Computed values

Calculations on Ba3ZrTi2O9 [Cmmm] (at 6 GPa) with HSE06 hybrid DFT yield a computed Eg (direct) of 3.695 eV.
Experimentally, MoSe2 (1H monolayer, P63/mmc) has an electron mass of 0.8 m_e (monolayer, temperature dependence of Shubnikov-de Haas oscillation amplitude). Calculations on 3R-molybdenum diselenide (-1% uniaxial strain along [0001]) with LAK yield an electron band mass of 0.58 m0.